{"compound": "tetragonal AlNaGe", "space_group": "No. 129", "method": "HSE06+D3", "formation energy [eV per atom]": -0.2}
{"compound": "monoclinic V2ZnBa2O8", "space_group": "No. 14", "system": "with r2SCAN cell and atomic positions", "method": "CAM-B3LYP", "calculated band-gap energy [eV]": 8.3}
{"compound": "Cs2In2(Te4O10)(TeO3)2", "space_group": "P-1", "system": "on the r2SCAN structure", "method": "evGW0", "calculated band-gap energy [eV]": 5.5}
{"compound": "YBCO (Ba2YCu3O7)", "method": "BLYP", "site-resolved spin magnetic moment of Cu [μ_B]": 0.00}
{"compound": "sillenite-type TiBi12O20", "experiment": "C11 125 GPa (295 K), C12 26 GPa (295 K, piezoelectric resonance)", "method": "revPBE", "effective isotropic shear modulus μ [GPa]": 16.7, "E_iso [GPa]": 43.9, "Poisson's ratio (polycrystalline average)": 0.314, "second-order elastic constant C11 [GPa]": 83.3, "second-order elastic constant C12 [GPa]": 17.2, "second-order elastic constant C13 [GPa]": 17.2}
{"compound": "A15 V3Si", "experiment": "Young's modulus 213 GPa (ultrasonic), Poisson's ratio 0.298, C11 233.6 GPa (single crystal, 77 K, ultrasonic), C12 151 GPa (single crystal, 77 K, ultrasonic)", "method": "PBEsol", "effective isotropic shear modulus μ [GPa]": 50.1, "E_iso [GPa]": 139, "Poisson's ratio (polycrystalline average)": 0.390, "second-order elastic constant C11 [GPa]": 248, "second-order elastic constant C12 [GPa]": 193, "second-order elastic constant C13 [GPa]": 193}
{"compound": "andradite (Fe2Ca3Si3O12)", "experiment": "shear modulus 90 GPa (andradite garnet), C11 289 GPa (andradite, garnet, single crystal, 298 K, 96 mol% andradite), C12 92 GPa (andradite, garnet, single crystal, 298 K, 96 mol% andradite)", "method": "rev-vdW-DF2", "effective isotropic shear modulus μ [GPa]": 79.5, "E_iso [GPa]": 201, "Poisson's ratio (polycrystalline average)": 0.267, "second-order elastic constant C11 [GPa]": 260, "second-order elastic constant C12 [GPa]": 86.2, "second-order elastic constant C13 [GPa]": 86.2}
{"compound": "cubic SnCsCl3", "method": "r2SCAN", "formation energy [eV per atom]": -1.6}
{"compound": "2H-MoSe2", "experiment": "bulk modulus 45.7 GPa (2H, high-pressure X-ray diffraction)", "method": "revTPSS, Reuss's bound, as under hydrostatic pressure", "bulk modulus B [GPa]": 14}
{"compound": "beta-MoMgO4", "experiment": "volume 13.23 Å³/atom (293 K, diffraction)", "method": "r2SCAN", "volume per atom [Å3/atom]": 13}
{"compound": "Ni2B", "space_group": "I4/mcm", "experiment": "formation enthalpy -63.8 kJ/mol, or -0.22 eV/atom (tetragonal, 298 K)", "method": "revTPSS", "formation energy [eV per atom]": -0.3}
{"compound": "mullite-type Mn2BiO5", "experiment": "bulk modulus 138 GPa (synchrotron powder XRD in diamond anvil cell)", "method": "r²SCAN, Reuss's bound, as under hydrostatic pressure", "bulk modulus B [GPa]": 138}
{"compound": "bixbyite In2O3", "experiment": "volume 12.94 Å³/atom (diffraction)", "method": "MACE-MPA-0 (a learned potential that was trained on PBE), at its own relaxed structure and not DFT's", "volume per atom [Å3/atom]": 14}
{"compound": "AlB2-type CrB2", "experiment": "volume 7.82 Å³/atom (diffraction)", "method": "LDA", "volume per atom [Å3/atom]": 7}
{"compound": "Nd3Ga3Ge2O10S3", "space_group": "P-62c", "experiment": "a = 10.016, c = 7.337 Å (hexagonal, single crystal)", "method": "PBE+D3", "a [Å]": 10.082, "c-axis lattice parameter [Å]": 7.354}
{"compound": "chalcopyrite GaCuS2", "experiment": "a = 5.347 Å", "method": "optB88-vdW", "a [Å]": 5.373, "c-axis lattice parameter [Å]": 10.626}